DFT results

Crystal & Space group & System & experiment & Theory & Remark & Result \\
\hline
scandium indium gallium nitride (Sc$_2$InGa$_3$N$_6$) & P$\bar{3}$m1 & - & - & DFT (PBEsol) & - & elastic constant C$_{13}$ 101.0 GPa; elastic constant C$_{33}$ 423.9 GPa; elastic constant C$_{44}$ 92.24 GPa; isotropic Poisson ratio (VRH) 0.287; speed of sound (longitudinal, polycrystalline) 7.338 km/s; transverse wave speed c$_T$ in a polycrystalline solid 4.009 km/s \\
yttrium cobalt rhodium germanide (Y$_2$CoRh$_2$Ge) & C2/m & - & - & PET-OMat-S (machine-learned potential) & - & transverse wave speed c$_T$ in a polycrystalline solid 2.363 km/s; θ$_D$ from elastic constants 305.7 K \\
IrLaSiC & P4/nmm & - & - & LAK & - & formation energy from the elements -0.8 eV/atom \\
cesium silver calcium hydride (CsAgCaH$_4$) & I4mm & - & - & PBEsol+D3(BJ) & - & formation energy from the elements 0.0 eV/atom \\
MoTa$_2$AsP$_2$ & Amm2 & - & - & PET-MAD-S 1.6 (machine-learned potential) & without LO-TO splitting & highest phonon wavenumber at q = 0 (without LO–TO splitting) 382 cm-1 \\
MgSn$_3$SSe$_3$ & R3m & - & - & HSE06 hybrid DFT & - & volume 25 A^3/atom \\
Pb$_4$ZnSe$_2$Te$_3$ & I$\bar{4}$m2 & at the lattice parameters of ZnHg$_4$Se$_2$Te$_3$ & - & DFT (PBEsol) & - & near-Fermi-level density of states (DOS, window half-width ≈ 0.2 eV) 0.178 states/eV per atom \\
HgN2 & C2/m & - & - & DFT (PBEsol) & - & formation energy from the elements 0.1 eV/atom \\
cadmium mercury selenide (Cd$_3$Hg$_2$Se$_5$) & I$\bar{4}$m2 & -1% strain applied along the [100] axis & - & HSE12 & - & volume 29 A^3/atom \\
alpha-cristobalite germanium dioxide & - & - & GeO2 (rutile-type, P42/mnm): highest zone-centre phonon 873 cm⁻¹ (300 K, micro-Raman spectroscopy) & r2SCAN meta-GGA & without LO-TO splitting & highest phonon wavenumber at q = 0 (without LO–TO splitting) 948 cm-1 \\
RuPd intermetallic & P$\bar{3}$m1 & - & - & r2SCAN meta-GGA & - & electron-phonon resistivity at 300 K 12 μΩ-cm \\
francium silver chloride (Fr$_2$Ag$_3$Cl$_5$) & C2/m & at the lattice parameters of Fr$_2$Na$_3$Cl$_5$ & - & DFT (PBEsol) & without LO-TO splitting & highest phonon wavenumber at q = 0 (without LO–TO splitting) 188 cm-1 \\
KLiF2 & C2/m & - & - & mBJ & - & theoretical E$_{gap}$ 10.5 eV \\
Mg2OS & Pmmn & at 4 GPa & - & WC & - & theoretical minimum direct energy gap 3.224 eV \\
ScAu2Sb & P4/mmm & - & - & DFT (PBEsol) & - & K$_0$ 115 GPa \\
Al$_2$ZrSr$_2$BaO$_9$ & P$\bar{3}$m1 & under biaxial strain of +0.5% in the (0001) plane & - & HSE06 hybrid DFT & - & theoretical E$_{gap}$ 0.0 eV \\